formula  symmetry  functional  remark  result  experiment
ErMgSn  I4/mmm, no. 139  DFT-r2SCAN  -  states at the Fermi level 0.31 per eV per atom  -
Ca<sub>2</sub>PdPt<sub>2</sub>  C2/c, no. 15  DFT-r2SCAN  -  mean Bader basin volume (Ca) 13.4 Å³; mean Bader basin volume (Pd) 24.0 Å³; mean Bader basin volume (Pt) 26.5 Å³  -
HfS<sub>2</sub> (hafnium disulphide)  R-3m, no. 166  GW (G0W0@r2SCAN)  -  theoretical band gap 2.14 eV  HfS2 (P-3m1): band gap 1.7 eV
ScCoSi2  Immm  DFT-r2SCAN  -  formation energy -0.68 eV per atom  -
YInTe<sub>2</sub>  P2/m, no. 10  r2SCAN+rVV10  -  distance to the next valence band 0.51 eV  -
Co2IrPd  R-3m  DFT-r2SCAN  -  volume 13.0 Å³ per atom  -
SrLaCoRuO6  Pc  r2SCAN+U  -  hole mass (at 2° from a) 3.4 m_e; hole mass (along b) 3.6 m_e; hole mass (at 2° from the normal to the ab plane) 43 m_e  -
Ba<sub>2</sub>NiPdSb<sub>2</sub>  P-6m2, no. 187  r2SCAN+rVV10  -  theoretical band gap with spin-orbit coupling 0.00 eV  -
KUPuBr<sub>6</sub>  P-31c, no. 163  r2SCAN+U  -  nearest neighbours (U–Br) 2.94 Å; nearest neighbours (Pu–Br) 3.02 Å; nearest neighbours (K–Br) 3.32 Å  -
TaPd<sub>5</sub>P  P4/mmm, no. 123  DFT-r2SCAN  -  theoretical band gap 0.00 eV  -
SrZn<sub>2</sub>GaAl  I4mm, no. 107  DFT-r2SCAN  -  states at the Fermi level 0.33 per eV per atom  -
Sr<sub>2</sub>LaSi<sub>6</sub>  P6/mmm, no. 191  DFT-r2SCAN  elastically unstable  density 3.98 g/cm³  -
AgAu<sub>6</sub>Ge  P4/mmm, no. 123  DFT-r2SCAN  -  permittivity at 633 nm (ε1) -13; permittivity at 633 nm (ε2) 14  -
CuMnHfS<sub>4</sub>  Imma, no. 74  DFT-r2SCAN  -  states at the Fermi level 0.084 per eV per atom  -
ZrCo<sub>2</sub>RuB  P4/mmm, no. 123  DFT-r2SCAN  -  nearest neighbours (Co–B) 1.95 Å; nearest neighbours (Ru–B) 2.03 Å; nearest neighbours (Zr–Ru) 2.76 Å  -
Li<sub>2</sub>PbNiO<sub>4</sub>  Imma, no. 74  r2SCAN+U  -  distance to the next valence band of its spin 0.13 eV  -
Na<sub>14</sub>LiBa<sub>14</sub>N<sub>6</sub>  Fm-3m, no. 225  DFT-r2SCAN  -  volume 41.0 Å³ per atom  -
SrPd4Pt  Cmmm  DFT-r2SCAN  -  elastic constant (C11) 173 GPa; elastic constant (C12) 93.2 GPa; elastic constant (C13) 91.1 GPa; elastic constant (C22) 202 GPa; elastic constant (C23) 101 GPa; elastic constant (C33) 244 GPa  -
O3-NaScO<sub>2</sub>  -  r2SCAN shifted to the HSE06 gap  -  onset of direct absorption at 1 per μm 6.54 eV; theoretical onset above band gap 0.71 eV; onset of direct absorption at 10 per μm 6.56 eV; direct absorption at 589 nm 0.00 per μm; efficiency of an ideal solar cell 0.5 μm thick by direct absorption 0.0 %  -
C<sub>7</sub>H<sub>6</sub>N<sub>2</sub>S<sub>2</sub>  P2<sub>1</sub>/c, no. 14  r2SCAN+rVV10  -  energy above hull 236 meV/atom; cohesive energy 4.88 eV/atom; density 1.64 g/cm³  -
Na3MnNp2N6  C2/m  r2SCAN shifted to the HSE06 gap  -  refractive index at long wavelengths 2.60; electronic permittivity 6.78; refractive index at 589 nm 2.88; birefringence at long wavelengths 0.805; birefringence at 589 nm 1.083; onset of direct absorption at 1 per μm 2.38 eV  -
TiNF (titanium nitride fluoride)  Pmmn, no. 59  r2SCAN+rVV10 shifted to the HSE06 gap  -  refractive index at 589 nm (along a) 2.61; refractive index at 589 nm (along b) 3.60; refractive index at 589 nm (along c) 2.23  -
K<sub>3</sub>FeTa<sub>2</sub>O<sub>9</sub>  P-3m1, no. 164  r2SCAN+U  -  nearest neighbours (Ta–O) 1.95 Å; nearest neighbours (Fe–O) 2.03 Å; nearest neighbours (K–O) 2.82 Å  -
PbFe<sub>2</sub>Cl<sub>8</sub>  C2/m, no. 12  r2SCAN+U+rVV10  -  volume 27.9 Å³ per atom  -
BaEr<sub>2</sub>Si<sub>3</sub>O<sub>10</sub>  P2<sub>1</sub>/m, no. 11  DFT-r2SCAN  -  nearest neighbours (Si–O) 1.60 Å; nearest neighbours (Er–O) 2.18 Å; nearest neighbours (Ba–O) 2.70 Å  -
C<sub>7</sub>H<sub>8</sub>O  P2<sub>1</sub>, no. 4  r2SCAN+rVV10  -  elastic constant (C44) 8.5 GPa; elastic constant (C55) 4.7 GPa; elastic constant (C66) 12.7 GPa; elastic constant (C15) 0.0 GPa; elastic constant (C25) -2.9 GPa; elastic constant (C35) -1.4 GPa  -
NaAcPdO<sub>3</sub>  Immm, no. 71  DFT-r2SCAN  -  volume 14.0 Å³ per atom  -
LaZrTe<sub>3</sub>  C2/m, no. 12  r2SCAN+rVV10  -  quadrupole coupling size (Zr) 21.0 MHz; highest NQR line (Zr) 6.16 MHz  -
BaSr<sub>2</sub>Mg  I4/mmm, no. 139  DFT-r2SCAN  -  quadrupole coupling size (Mg) 1.23 MHz; highest NQR line (Mg) 0.369 MHz  -
Sc<sub>3</sub>Pd<sub>2</sub>Zn<sub>9</sub>  Immm, no. 71  DFT-r2SCAN  -  nearest neighbours (Zn–Zn) 2.41 Å; nearest neighbours (Pd–Zn) 2.57 Å; nearest neighbours (Sc–Zn) 2.90 Å; nearest neighbours (Sc–Pd) 2.94 Å  -
Y<sub>2</sub>MnB<sub>6</sub>  Pbam, no. 55  DFT-r2SCAN  -  states at the Fermi level per eV per atom of its element (Y 4d) 0.16; states at the Fermi level per eV per atom of its element (Mn 3d) 0.76; states at the Fermi level per eV per atom of its element (B 2p) 0.091  -
Rb<sub>4</sub>BaPu<sub>3</sub>O<sub>12</sub>  Im-3m, no. 229  DFT-HSE06  -  theoretical least direct gap 2.14 eV  -